DFT results

At the HSE06 level, scheelite-type NaBiW2O8 in I-4, No. 82 shows a calculated minimum vertical gap between the valence and conduction bands of 4.82 eV and a ρ of 7.53 g/cm³. Experimentally, NaBiW2O8 (alloy, I41/a) has a band gap of 3.6 eV (10 K, optical transmission). According to r2SCAN+U, NiInF6 in C2, No. 5 has a calculated minimum vertical gap between the valence and conduction bands of 1.27 eV.